Within r²SCAN, the (100) surface plane of Al2 H7 Li1 in C2/c, #15 is found to have a surface energy per unit area of 0.5 J/m².
Experimentally, MnF3 (C2/c) has a volume of 12.55 Å³/atom (diffraction). MnF3 (manganese trifluoride) in C2/c, #15 was studied in r2SCAN+U, where its atomic volume equals 13 Å³ per atom.